First-principles data

EuWB4 (Cmmm) / DFT-r2SCAN / mean atomic volume 10.9 A^3/atom
ferroelectric LiNbO3 (R3c) / PBE0 / mean atomic volume 10.5 A^3/atom; vs experiment: volume = 10.63 Å³/atom (293 K, diffraction)
K6ZrTi2O9 (Cm) / DFT-r2SCAN / mean atomic volume 16.5 A^3/atom
KLiHfTe<sub>3</sub> (Cmcm) / DFT-r2SCAN / mean atomic volume 30.3 A^3/atom
PbBr<sub>2</sub>O<sub>4</sub> (Fddd) / DFT-r2SCAN / mean atomic volume 16.9 A^3/atom
Mg<sub>3</sub>SbN (Pm-3m) / r²SCAN+rVV10 / mean atomic volume 16.3 A^3/atom
Rh<sub>3</sub>Pb<sub>4</sub>Sn<sub>3</sub> (Im-3m) / DFT-r2SCAN / mean atomic volume 22.6 A^3/atom
half-Heusler YPtSb / r²SCAN+rVV10 / mean atomic volume 23.5 A^3/atom; vs experiment: volume = 23.05 Å³/atom (diffraction)
Ca<sub>2</sub>GaSeBr<sub>5</sub> (P3m1) / r²SCAN+rVV10 / mean atomic volume 30.3 A^3/atom
Ba(OH)I (R3m) / DFT-r2SCAN / mean atomic volume 26.6 A^3/atom
NbWO<sub>4</sub> (P2<sub>1</sub>) / DFT-r2SCAN / mean atomic volume 11.4 A^3/atom
TlAg<sub>4</sub>Te<sub>3</sub> (P4/mmm) / DFT-PBEsol / mean atomic volume 25.4 A^3/atom
BSeCl (Amm2) / r²SCAN+rVV10 / mean atomic volume 24.0 A^3/atom
Co<sub>3</sub>PdN (Pm-3m) / DFT-r2SCAN / mean atomic volume 10.9 A^3/atom
Ca2GaAlSi2 (Imm2) / r²SCAN+rVV10 / mean atomic volume 21.4 A^3/atom
RbLi3Br4 (I-42m) / DFT-r2SCAN / mean atomic volume 28.3 A^3/atom
Nb<sub>2</sub>FeH<sub>2</sub> (I4/mmm) / DFT-r2SCAN / mean atomic volume 10.7 A^3/atom
chalcopyrite ZnSiP2 (I-42d) / DFT-HSE06 / mean atomic volume 19.1 A^3/atom
CsN<sub>3</sub> (C2/m) / DFT-r2SCAN / mean atomic volume 21.3 A^3/atom
Cs3Ag3Sb2 (R-3m) / DFT-PBE / mean atomic volume 39.1 A^3/atom
Bi3GaSe6 (I41/amd) / r²SCAN+rVV10 / mean atomic volume 29.5 A^3/atom
LaZnAl<sub>3</sub> (I4mm) / DFT-r2SCAN / mean atomic volume 20.3 A^3/atom
wurtzite CdTe / DFT-r2SCAN / mean atomic volume 35.3 A^3/atom; vs experiment: CdTe (F-43m): volume = 34.01 Å³/atom (diffraction)
PbTa<sub>2</sub>Te<sub>4</sub> (R-3m) / r²SCAN+rVV10 / mean atomic volume 28.1 A^3/atom
Li<sub>3</sub>TiB<sub>4</sub>H (P-6m2) / DFT-r2SCAN / mean atomic volume 10.4 A^3/atom
Ho<sub>2</sub>CuSb<sub>4</sub> (C2/m) / r²SCAN+rVV10 / mean atomic volume 24.3 A^3/atom
BiPaO4 (R-3m) / r²SCAN+rVV10 / mean atomic volume 13.7 A^3/atom
SrCaTi<sub>2</sub>O<sub>6</sub> (Pmn2<sub>1</sub>) / r²SCAN+rVV10 / mean atomic volume 11.5 A^3/atom
Tl<sub>2</sub>AgCuI<sub>4</sub> (I-42m) / r²SCAN+rVV10 / mean atomic volume 31.9 A^3/atom
CsLaZnTe<sub>3</sub> (Cmcm) / r²SCAN+rVV10 / mean atomic volume 38.2 A^3/atom; vs experiment: volume = 37.97 Å³/atom (153 K, diffraction)
Pd4ZnAl3 (Im-3m) / DFT-PBEsol / mean atomic volume 14.0 A^3/atom
Mg<sub>2</sub>In (I4<sub>1</sub>/amd) / DFT-r2SCAN / mean atomic volume 22.4 A^3/atom